Simulation summary

We ran r²SCAN+SOC on the (100) surface of Pd8CuIn2 in C2/m (6.7 Å film) and found that its N(E) within ~0.2 eV of E_F is 0.639 states/eV per atom.

We ran r2SCAN on a freestanding sheet of TcAg₂I₆ in #148 (2 layers) and found that its vacuum work function is 5.65 eV.

We ran HSE06 on a freestanding sheet of ZrTeS₄ and found that its electron affinity is 4.67 eV.

We ran LDA on a neutral Ta-on-Mo antisite in TaMoS3Se in P-3m1 (36-atom cell) and found that its N(E) within ~0.4 eV of E_F is 0.435 states/eV per atom.

When a (110) film of Pd3Te (about 14 Å thick) is calculated with HSE06, the N(E) within ~0.2 eV of E_F is 0.273 states/eV per atom.

When the (112̄0) surface plane of InSbSe₂ in #166 (18.7 Å film) is calculated with r²SCAN+rVV10+SOC (remark: doubtful), the vacuum work function is 4.15 eV.

We ran PBEsol on the (112̄0) surface plane of NaRbTeBr₆ in #149 (3.7 Å film) and found that its mean NN distance is 2.797 angstrom, its film thickness measured between the outermost atomic centers is 2.845 angstrom and its minimum nearest-neighbour distance is 2.661 angstrom.

We ran r2SCAN on Hg substituting for Al (site 2 of 4) in GaAl7P8 in P-42m (1 in 14) and found that its calculated width of the largest electronic gap close to E_F is 1.616 eV and its calculated energy gap between occupied and unoccupied states is 0.000 eV.

We ran r2SCAN on Hf substituting for Sc in La3Sc2Ge3 in P63/mcm (1 in 8) and found that its N(E) within ~0.4 eV of E_F is 1.004 states/eV per atom.

When VMo₂O₆ in #136 is calculated with SevenNet-l3i5 (machine-learned potential) (remark: doubtful: it relaxed to a cell whose proportions differ from the given one's by over 8%), the lowest optical-branch frequency at the BZ center (negative for an imaginary mode) is -177.6 cm^-1.

We ran TASK on the neutral point defect v(O) (next to 2 Al and 1 V) in VAlO₄ in #13 (24-atom cell) and found that its net spin magnetization integrated over the cell is 2 μB and its maximum local spin moment is 1.034 μB.

When a freestanding sheet of rhombohedral CrCl₃ in #148 (1 layer) is calculated with GW (G0W0 from r²SCAN), the calculated band gap is 5.27 eV. Experiment gives CrCl3 (2D monolayer of edge-sharing CrCl6 octahedra, R-3) a band gap of 2.68 eV (monolayer, film, 4.3 K, scanning tunnelling spectroscopy).